Simulation summary

Crystal	Space group	System	Method	Remark	Result	experiment
PtIn₂	-	(101)-oriented slab, about 11 Å thick, with Cd for the outermost In	r2SCAN	-	electron work function 4.3 eV	-
CuI3	P-1	neutral Cu vacancy, 32-atom cell	LDA	-	electronic density of states near the Fermi level (within about 0.4 eV) 0.692 states/eV per atom	-
rhombohedral K₄ZnSb₂	R3̄m, #166	Ag atom occupying a Zn lattice site, 1 in 4	MVS	-	total magnetization of the cell 0.997 μB; max. atomic spin moment m_s 0.139 μB	-
Mo4Cr3	I4/mmm	(100) surface, 4.5 Å film	HSE06	-	computed electronic band gap 0.0 eV	-
MnAlSi	I4mm	-	r2SCAN	doubtful	electron effective mass 1.03 m₀	-
trirutile MgBi₂O₆	-	W atom occupying a Bi lattice site, 1 in 8	r2SCAN+D3(BJ)-ATM	-	substitutional energy -5.5 eV	-
tetragonal AgInGeO₄	I4̄, #82	neutral Ag on the Ge site, 28-atom cell, from the pure elements	MACE-MPA-0 (machine-learned potential)	-	energy of formation 7.2 eV	-
Rh8In	I4/mmm	(100) surface, 8.1 Å film	r2SCAN	-	mean nearest-neighbor separation 2.622 Å; extent of the slab's atomic coordinates along the surface normal 6.630 Å; minimum atomic pair distance r_min 2.543 Å	-
triclinic MgZn₂CdSSeTe₂	P1, #1	-	LDA	doubtful: it includes the strain energy of another functional's geometry	formation enthalpy -0.6 eV/atom	-
clinopyroxene MgGeO3	C2/c	Sc substituting for Mg (site 2 of 2), 1 in 8	HSE06	-	computed widest DOS gap near the Fermi level E_F 4.210 eV; computed energy separation between the highest filled and lowest empty states 0.000 eV	undoped MgGeO3 (Pbca): optical gap = 5.68 eV (polycrystal, 295 K, diffuse reflectance)
tetragonal RbSn₂Br₅	I4/mcm, #140	-	HSE06	-	computed electronic band gap 3.2 eV	optical gap = 3.2 eV (powder, optical spectroscopy)
orthorhombic Sn₃Si₂	Imma, #74	neutral vacancy on the Si sublattice (site 1 of 2), 30-atom cell, Sn-rich	r2SCAN+rVV10	doubtful: a label or description may not fit the structure that was computed	energy of formation 1.0 eV	-
rhombohedral Zr₃Ru₄Ga	R3̄m, #166	Si atom occupying a Ga lattice site, 1 in 4	r2SCAN	-	electronic density of states near the Fermi level (within about 0.4 eV) 0.343 states/eV per atom	-
LaY2Sc3O9	P1	Ca substituting for Y (site 1 of 2), 1 in 4	MS2	-	total magnetization of the cell 1 μB; max. atomic spin moment m_s 0.529 μB	-
L21 ScNi₂Ga	-	(110) facet, 10.5 Å film	r2SCAN	-	electron work function 3.9 eV	-
rhombohedral NaRuBi₂O₆	R3, #146	S atom occupying an O lattice site (3-fold site), 1 in 18	BLYP	-	electronic density of states near the Fermi level (within about 0.4 eV) 0.485 states/eV per atom	-